Calculated properties

Ti2TaAl9 (P-1), point defect Cd_Al (site 3 of 4), 1 of 18 replaced by DFT (r2SCAN) -> energy of substitution 1.4 eV
Ba6IrPt2 (R-3), point defect La_Ba, 1 of 24 replaced by r²SCAN+SOC -> average DOS within approximately ±0.4 eV of the Fermi level 0.649 states/eV per atom
Bi4Sb2Se3Te6 (P3m1), neutral Se-on-Te antisite (site 3 of 6), 60-atom cell, from the pure elements by HSE06+D3(BJ) (remark: doubtful: it includes the strain energy of another functional's geometry) -> formation enthalpy 0.0 eV
ZnAl2O4 (Cmcm) by rigid-ion Morse (force field) -> Debye temperature (elastic) 744.2 K
TiPd2Zn3 (110) (P4mm), 4.5 Å thick film by DFT (PBEsol) -> average DOS within approximately ±0.2 eV of the Fermi level 0.678 states/eV per atom, largest local spin magnetic moment μ_spin 0.000 Bohr magnetons
ScZrRuGa (110) (P4mm), 11.5 Å thick film by DFT (PBEsol) -> average DOS within approximately ±0.2 eV of the Fermi level 0.650 states/eV per atom
Ni8Cu3 (100) (C2/m), 11.3 Å thick film by hybrid DFT (HSE06) -> calculated band gap E_g 0.0 eV
YB (R-3m), point defect Ga_B, 1 of 14 replaced by vdW-DF2 -> average DOS within approximately ±0.4 eV of the Fermi level 0.765 states/eV per atom
AgSnBi (I4mm), (100) surface, 6.7 Å film by OFR2 (remark: doubtful: it includes the strain energy of another functional's geometry) -> γ_surf 0.4 J/m²
1T-HfSe2, point defect In_Hf, 25% In substitution by r²SCAN+D3(BJ) -> a 3.786 Å, c lattice constant 6.106 Å, mean distance between the dopant and its 6 nearest neighbours 2.741 Å, per-atom volume change ΔV/V_0 0.072 %
Sn2TeSeO10 (C2) by hybrid DFT (HSE06) -> median energy of optical transitions 10.61 eV, formation energy referenced to the C2/c phases of SnSeO5 and SnTeO5 7.037 meV/atom
LaCu2GaGe (P4/nmm), point defect Al_Ga, 25% Al substitution by N12 -> average DOS within approximately ±0.4 eV of the Fermi level 0.443 states/eV per atom
Hf2Ge (I4/mcm), point defect Au_Hf, 1 of 16 replaced by r²SCAN+SOC -> average DOS within approximately ±0.4 eV of the Fermi level 0.508 states/eV per atom
CaGeTe2 (R-3m) by DFT (r2SCAN) -> a 4.372 Å, c lattice constant 21.70 Å
K2TlBr3 (Immm), (001) surface, 13.9 Å film by LAK -> calculated band gap E_g 4.0 eV
CrIr3 (Pm-3m), As substituting for Cr, 1 in 8 by PBEsol+DMFT -> maximum dynamically screened moment of a d shell in the paramagnetic state 1.088 Bohr magnetons, max. d-shell μ_inst 2.290 Bohr magnetons
SrZnBi2 (I4/mmm) by HSE03 (remark: doubtful) -> average DOS within approximately ±0.4 eV of the Fermi level 0.155 states/eV per atom
RbMgIrCl6 (P312) by HSEsol+SOC -> calculated band gap E_g 3.6 eV
SrV2O6 (C2/m) by DFT (PBEsol) -> cell volume per atom 13 Å^3/atom; vs lab value: SrV2O6 (Pnma): volume 12.49 Å³/atom (diffraction)
CaCu2Zn2 (100) (I4/mmm), 4.1 Å thick film by DFT (r2SCAN) -> E_vac − E_F 3.6 eV
HfNb2VN4 (P3m1), point defect v_N[0] (next to 3 Hf and 3 Nb), supercell of 32 atoms by hybrid DFT (HSE06) -> average DOS within approximately ±0.4 eV of the Fermi level 0.278 states/eV per atom
Sn2SeS (Pm) by M06-SX -> median energy of optical transitions 3.024 eV
Na2BaSiSe4 (100) (I-42m), 3.7 Å thick film by DFT (PBEsol) -> γ_surf 0.4 J/m²
Sc3Ir2Co (10-10) (P-3m1), 7.7 Å thick film by DFT (r2SCAN) (remark: doubtful) -> E_vac − E_F 3.3 eV